Computed values

crystal; space group; system; experiment; theory; remark; result
PdLi5; P-62m; -; -; LDA; -; volume per atom 14.9 A^3/atom
Ba2AgAuAs2; P-6m2; -; -; PET-OMat-S (machine-learned potential); -; lowest optical-branch frequency at the BZ center (negative for an imaginary mode) 52.25 cm-1
TaMo3Se7Te; P3m1; at 1.5 GPa; -; r2SCAN+D3(BJ); -; "unit-cell edge length a 3.351 angstrom; unit-cell edge length c 25.60 angstrom; mass density 7.666 g/cm^3; mean nearest-neighbour distance 2.552 angstrom; d_min(Se–first shell) 2.517 angstrom; longest center-to-vertex distance in the Se coordination polyhedron 2.567 angstrom"
ZnPtHfMg; F-43m; at 10 GPa; -; optPBE-vdW; without LO-TO splitting; ω_max(Γ) 289 cm-1
epsilon-FeSi-type NiSi; -; +1.2% uniaxial strain along [111]; unstrained NiSi (Pnma): volume = 12.10 Å³/atom (diffraction); r²SCAN; -; volume per atom 11.2 A^3/atom
Ta5W; Cmmm; -; -; r²SCAN; -; "mass density 17.08 g/cm^3; mean nearest-neighbour distance 2.810 angstrom; unit-cell edge length a 4.634 angstrom; b 13.99 angstrom; unit-cell edge length c 3.265 angstrom; mean distance between the tungsten site and the 8 closest atoms 2.809 angstrom"
ZnSiPSb; Cc; +1.5% biaxial strain in the (001) plane; -; HISS+SOC; -; calculated minimum direct band gap 1.477 eV
SnSrS3; R-3c; on the lattice of BaSnS3; -; SevenNet-0 (machine-learned potential); without LO-TO splitting; ω_max(Γ) 298 cm-1
Ti3S4Se2; P3m1; -; -; r2SCAN+D3(BJ); -; lowest optical-branch frequency at the BZ center (negative for an imaginary mode) 28.33 cm-1
CuInSb; P4/nmm; on the lattice of AuInSb; -; r²SCAN; -; bulk resistivity at room temperature 20.9 μΩ·cm
NiPd2V; P4/mmm; -; -; GGA-PBEsol; -; "density of states within about 0.2 eV of the Fermi energy 1.274 states/eV per atom; Fermi-surface average of vF 3.085 10⁵ m/s; arithmetic mean of the Voigt and Reuss shear moduli 90.64 GPa; polycrystalline Young's modulus (Hill) 238.6 GPa; C11 371.9 GPa; C12 110.0 GPa"
fcc ErH2; -; -; volume = 11.20 Å³/atom (diffraction); LDA+U; -; volume per atom 11.2 A^3/atom
SnCaLa2O6; R-3; -; -; r²SCAN; -; "arithmetic mean of the Voigt and Reuss shear moduli 55.95 GPa; polycrystalline Young's modulus (Hill) 143.8 GPa; C11 223.3 GPa; C12 98.60 GPa; C13 51.69 GPa"
BiNi6V; P4/mmm; -2% biaxial strain in the (001) plane; -; r²SCAN; -; "energy relative to the unstrained structure 7.580 meV atom⁻¹; half-trace of the in-plane stress tensor (compression negative) -5.380 GPa"
MoTa5; P-3m1; -; -; HSEsol+SOC; -; calculated bandgap energy 0.00 eV
LuO2; C2/m; -; -; GGA-PBEsol; -; "lowest optical-branch frequency at the BZ center (negative for an imaginary mode) 101.9 cm-1; average lattice thermal conductivity at 300 K 19.38 W m-1 K-1; κl,avg (300 K, no isotope scattering) 19.39 W m-1 K-1"
Zr4TiNbN6; P3m1; -; -; r²SCAN; -; density of states within about 0.4 eV of the Fermi energy 0.352 states/eV per atom
GaSeI; C2/m; -; -; MS2; -; calculated bandgap energy 1.40 eV
LuCoBN; P4/nmm; -; -; GGA-PBEsol; without LO-TO splitting; ω_max(Γ) 954 cm-1
Sn3CdSr2; Cm; -; -; HSE06; -; elastic Debye temperature θD 170.8 K
AgGeSiAsP2; P1; -; -; r²SCAN; -; "isotropic aggregate VP 5.194 km s⁻¹; isotropic aggregate VS 2.694 km s⁻¹; elastic Debye temperature θD 325.4 K"
ordered Ta0.8Nb0.2W; P4/mmm; -; -; PET-OMAD-S (machine-learned potential); without LO-TO splitting; ω_max(Γ) 224 cm-1
GaAuTe2; P1; +1% biaxial strain in the (001) plane, other dimensions held; -; rVV10; -; lowest optical-branch frequency at the BZ center (negative for an imaginary mode) 24.86 cm-1
CuAgHf; I4mm; -; -; WC; -; "density of states within about 0.2 eV of the Fermi energy 0.580 states/eV per atom; Fermi-surface average of vF 2.760 10⁵ m/s"
Zn3MgNa2KRbP4; Cm; -; -; GGA-PBEsol; doubtful; directionally averaged hole effective mass (harmonic mean) 0.524 m_e
Ru3Ta; Pm-3m; -; -; PBEsol+DMFT; -; calculated bandgap energy 0.00 eV
ordered In0.8Al0.2N; R3m; -; -; HSE06; -; calculated minimum direct band gap 0.959 eV
LaYO3; P21/m; -; -; N12; -; calculated minimum direct band gap 3.249 eV
Cd2BeO3; Imm2; -1.6% biaxial strain in the (001) plane; -; MACE-MPA-0+D3(BJ) (machine-learned potential); -; "energy relative to the unstrained structure 2.385 meV atom⁻¹; half-trace of the in-plane stress tensor (compression negative) -1.959 GPa"
NbTiPb2O6; P4/mmm; -1% biaxial strain in the (001) plane; -; HSE06; -; volume per atom 12.5 A^3/atom
AgPdYMg; R3m; on the lattice of MgLaPdAg; -; LDA; -; "density of states within about 0.2 eV of the Fermi energy 0.585 states/eV per atom; Fermi-surface average of vF 5.443 10⁵ m/s"
Na2PbOTe; P4/mmm; -; -; SevenNet-0 (machine-learned potential); -; E_form -1.02 eV per atom